DFT results

At the r²SCAN level, tetragonal Hg2Zn5Te7 (I-4m2) (remark: without LO-TO splitting) shows a highest Γ-point phonon frequency of 193 cm-1.
According to SG4, KBa2BiO5 (Immm) (-1% biaxial strain in the (010) plane) (remark: doubtful) has a hole conductivity effective mass (directional harmonic mean) of 1.781 m0.
According to WC, WTiO4 (I41md) (remark: doubtful: the average over energy may be far from the value at the Fermi level itself, and can even change the other way) has a DOS near EF (about ±0.4 eV) of 0.525 states/eV per atom.
Measurements on TaTe2 (C2/m) find a volume of 26.32 Å³/atom (diffraction). At the BEEF-vdW level, TaTe2 (R-3m) shows a volume per atom of 29 Å^3/atom.
At the rev-vdW-DF2 level, trigonal Nb3TeI7 (P3m1) (remark: doubtful) shows a hole conductivity effective mass (directional harmonic mean) of 2.446 m0.
According to MS0, orthorhombic SrCu2O3 (Pmmn) has a DOS near EF (about ±0.4 eV) of 0.292 states/eV per atom.
At the DD-RSH-CAM level, C6H11AuCl2S3 (P212121) (+2% uniaxial strain along [001], other dimensions held) shows a calculated lowest direct bandgap of 6.450 eV.
According to RPA@r2SCAN, hexagonal IrGe (P63mc) has a total-energy difference E − E_Pnma of 663.8 meV per atom.
At the r²SCAN level, rhombohedral Pt2Au3 (R-3m) (P = 4 GPa) shows a ΔV/V0 of -1.890 %.
According to PBEsol, cubic ErZrCo2 (Fm-3m) (+3% (110) biaxial strain) has a largest on-site spin moment of 2.601 Bohr magnetons and a mean in-plane stress σ∥ (positive = tensile) of 4.874 GPa.
According to SevenNet-l3i5 (machine-learned potential), Cr2BiTe6 (P-31m) (remark: doubtful: it relaxed to a cell whose proportions differ from the given one's by over 8%) has a volume per atom of 30 Å^3/atom.
At the HSE06 level, ZnP2 (Pna21) (at 10 GPa) shows an electron band mass of 0.43 m0.